Computed values

Within HSEsol, NiWO4 (P2/c) (spins 90° spiral) is found to have a maximum site-projected spin moment of 1.687 μB and an energy relative to the FM-initialized state of -2.137 meV per Ni atom. As measured, NiWO4 (P2/c) has an ordered moment of 2.25 μB (for Ni, by neutron diffraction, on a single crystal).
Mn2Cl2BrI (Cm) (UUD spin structure) was studied in hybrid DFT (HSE06), where its maximum site-projected spin moment equals 4.574 μB and its E − E(FM start) equals -0.857 meV per Mn atom.
Within DFT (r2SCAN), BaSrYFeO6 (F-43m) is found to have a maximum site-projected spin moment of 2.566 μB.
CoGeO3 (R32) (magnetic ordering: ferromagnetic) was studied in rSCAN, where its maximum site-projected spin moment equals 2.599 μB. Experiment gives CoGeO3 (C2/c) an ordered moment of 4.39 μB (single crystal, for Co, 3 K, single-crystal neutron diffraction).
K2NiCl5 (I4mm) was studied in DFT-LDA, where its maximum site-projected spin moment equals 0.598 μB.
PuO (R-3m) (+1.6% uniaxial deformation along [1-100]) was studied in DFT (PBEsol), where its maximum site-projected spin moment equals 4.226 μB, its strain energy E_s equals 2.560 meV per atom and its σ (uniaxial, tension positive) equals 3.220 GPa.
Within hybrid DFT (HSE06), Au4V (C2/m) (shear strain of +1.2% between the [010] and [100] directions) (remark: doubtful: the result may have an error that comes from the set-up or the analysis) is found to have a maximum site-projected spin moment of 2.562 μB. Measurements on unstrained Au4V (I4/m) find an ordered moment of 1 μB (for V, pulsed-field magnetization).
Within HLE17, Fe2BaAs4O14 (C2/c) (in the unit cell of BaFe2P4O14) is found to have a maximum site-projected spin moment of 4.087 μB.
SnMnTl2Te4 (I-42m) ((001)-plane biaxial strain: +2%, cell clamped out of plane) was studied in DFT (r2SCAN), where its maximum site-projected spin moment equals 4.381 μB, its strain energy E_s equals 3.697 meV per atom and its mean in-plane stress σ_∥ (positive = tensile) equals 0.904 GPa.
Within hybrid DFT (HSE06), Mg2ScCrO6 (C2/m) is found to have a maximum site-projected spin moment of 1.227 μB.
Within SCAN0, MnPbBa2O6 (P-3m1) (parallel spin alignment) is found to have a maximum site-projected spin moment of 2.959 μB.
CuV2O6 (Amm2) was studied in hybrid DFT (HSE06), where its maximum site-projected spin moment equals 0.761 μB. In experiments on CuV2O6 (triclinic, P-1), the ordered moment is 0.72 μB (for Cu, 0 K, powder neutron diffraction with NMR extrapolation).